First-principles data

crystal; space group; case; measured; theory; result
Ti4Re3Ru; Im-3m; -; -; GGA-PBE; net magnetic moment 0.0 μB per atom
LiBF4 (lithium borofluoride); C2221, orthorhombic; -; -; HSE06; theoretical band gap 10.7 eV
CoWB; P-62m, hexagonal; no spin; -; r²SCAN; bulk modulus 350 GPa
NaRhGeO4; P-6; -; -; r²SCAN; net magnetic moment 0.0 μB per atom
ThMgAl2; Cmcm; -; -; the learned potential PET-MAD, at its own relaxed structure and not DFT's; "volume in a learned potential, at its own relaxed structure 22.83 Å³ per atom; formation energy in a learned potential, at its own relaxed structures -0.244 eV per atom; energy above rivals in a learned potential, at its own relaxed structures 100 meV per atom"
AlLiC; Pnma, orthorhombic; -; -; HSE06; "theoretical least direct gap 1.65 eV; density 2.56 g/cm³; energy above competing phases -45 meV/atom"
NaLiTe; P-62m; -; -; a fit to the RPA's screening (on r2SCAN's bands); inverse range of the screening 1.10 Å⁻¹
Au2Ca2Ge; C2/c, monoclinic; -; -; r²SCAN; theoretical band gap 0.0 eV
Zn(OH)2 (zinc dihydroxide); Pmn21, orthorhombic; -; Zn(OH)2 (amorphous): formation enthalpy -153.5 kcal/mol (291 K); r2SCAN+rVV10; formation energy -1.3 eV per atom
K3OCl; Pnma, orthorhombic; -; -; GGA-PBE; net magnetic moment 0.0 μB per atom
FeNi2NaO6; P-1, triclinic; -; -; r²SCAN; net magnetic moment 0.0 μB per atom
InLi; P63/mmc, hexagonal; -; -; r²SCAN; net magnetic moment 0.0 μB per atom
Mn3Tl2Se4; Cm, monoclinic; -; -; r2SCAN+rVV10; "density 6.52 g/cm³; energy above competing phases 9 meV/atom; cohesive energy 3.64 eV/atom"
CaMnO3 (calcium manganese oxide); R-3c, rhombohedral; -; -; r2SCAN+U; "lead of parallel spins with both orders on one structure -35.6 meV per magnetic atom; change of the lead of parallel spins for each 1% more volume 3.48 meV per magnetic atom; excess volume of parallel spins over the opposed order 0.56 %; size of the moments with parallel spins over that in the opposed order 1.02; size of the change in the lead of parallel spins for 1% more volume 3.48 meV per magnetic atom; size of the change of volume that would bring the two orders level 9.4 %"
Al2Cr; I4/mmm, tetragonal; -; -; r²SCAN; "density 4.16 g/cm³; energy above competing phases 80 meV/atom; cohesive energy 3.69 eV/atom; states at Fermi level 0.20 per eV per atom"
Ir4GdB; P6/mmm, hexagonal; -; -; r²SCAN; "density 16.77 g/cm³; energy above competing phases 67 meV/atom; cohesive energy 6.97 eV/atom; states at Fermi level 0.70 per eV per atom"
AlLi2NaF6; P42/n, tetragonal; -; -; r²SCAN; "density 3.04 g/cm³; energy above competing phases 12 meV/atom; cohesive energy 4.76 eV/atom"
RhCrSrO4; P21/m, monoclinic; -; -; r2SCAN+U; "largest atomic moment 2.47 μB; magnetisation 0.00 T; lead of parallel spins over the best other order -14 meV per magnetic atom"
PdK2Sb2; Cmcm, orthorhombic; -; -; r2SCAN+rVV10; net magnetic moment 0.0 μB per atom
CoCuSCl; I212121, orthorhombic; -; -; r²SCAN; "largest atomic moment 2.25 μB; magnetisation 0.00 T; lead of parallel spins over the best other order -66 meV per magnetic atom"
HfGaAl; I41/amd; -; -; r²SCAN; formation energy -0.5 eV per atom
Ga2PtRuY2; Pmn21, orthorhombic; -; -; GGA-PBE; theoretical band gap 0.0 eV
NiAs-type iron monoselenide; -; -; volume 17.02 Å³/atom (diffraction); r2SCAN+rVV10; volume 17 Å³ per atom
Rb2SnTe5; I4/mcm; -; -; HSE06; theoretical least direct gap 1.20 eV